Li₂TaAsO₆ (P4/m) / GGA-PBE / CBM effective mass 0.33 mₑ
Mg₆CdFeO₈ (P4/mmm), (001)-plane biaxial strain: +1%, cell clamped out of plane / PET-OMat-S (machine-learned potential) / E_strain 2.060 meV/atom / mean biaxial stress (tension positive) 3.087 GPa
ScGeSe₂I (I-4m2), (001) biaxial strain, ε = -0.8% / GGA-PBEsol / ε_⊥ (normal to the (001) plane) 0.562 %
BiSbS₃ (R3m) / LDA / ΔE_f -0.3 eV atom⁻¹
LiMnPO₄ (Pnma) / GGA-PBEsol (remark: not the ground state) / atomic volume 11 Å³ per atom; vs experimental value: volume = 10.81 Å³/atom (diffraction)
GaFe₃O₆ (R3) / PET-OMat-S (machine-learned potential) / elastic modulus C44 78.78 GPa / VRH Poisson's ratio 0.305 / longitudinal sound speed in the polycrystalline material 7.508 km/s / aggregate shear-wave velocity V_S 3.974 km/s / elastic-constant Debye temperature T_D 604.4 K
BiSbSTe₂ (R3m), (0001) biaxial strain, ε = -2.4% / PBE+D3(BJ) / atomic volume 29 Å³ per atom
WTe₂, sheet, +1.6% in-plane uniaxial strain perpendicular to the shortest lattice vector / GGA-PBEsol / E_strain 2.423 meV/atom / uniaxial stress (tension positive) 1.454 N/m